AlCdInO4 in R3m, at 7.5 GPa by PBEsol -> volume 11.7 Å³ per atom
monoclinic PtCu$_{5}$Sn$_{6}$ in C2/m by MACE-MPA-0 (machine-learned potential) -> bulk modulus 76 GPa
Mo$_{2}$SeTe$_{3}$, two-dimensional structure by optB86b-vdW -> density of states within about 0.2 eV of the Fermi level 0.327 states/eV per atom
monoclinic AgCuAl$_{3}$ in Cm by r2SCAN -> density of states within about 0.2 eV of the Fermi level 0.294 states/eV per atom
trigonal LiAgB$_{2}$H$_{8}$ in P3m1 by PET-MAD-S 1.6 (machine-learned potential) -> energy of formation -0.06 eV per atom
LiAlSi2N4 in I-4 by PBE+D3(BJ) -> energy of formation -1.41 eV per atom
tetragonal NaLaHf$_{2}$O$_{6}$ in P4/mmm by PBE0@PBE -> computed smallest direct gap 6.268 eV
tetragonal BiGaO$_{2}$Te in I4mm, at the lattice parameters of BiInO$_{2}$Te by LDA -> density of states within about 0.2 eV of the Fermi level 0.257 states/eV per atom
tetragonal KLaSn$_{2}$O$_{6}$ in P4/mmm, +2% uniaxial strain parallel to [001] by PBE+D3(BJ) (remark: doubtful) -> hole mass (harmonic mean over directions) 1.786 m_e
orthorhombic SnO$_{2}$ in C222$_{1}$ by PBE -> volume 23.5 Å³ per atom [observed: SnO2 (P42/mnm): volume = 11.92 Å³/atom (diffraction)]
orthorhombic MnSnH$_{3}$ in Cmcm by LDA (remark: doubtful: it relaxed to a cell whose proportions differ from the given one's by over 8%) -> density of states within about 0.2 eV of the Fermi level 0.263 states/eV per atom
monoclinic TaMo$_{2}$GeSi$_{5}$ in Cm by r2SCAN -> energy of formation -0.35 eV per atom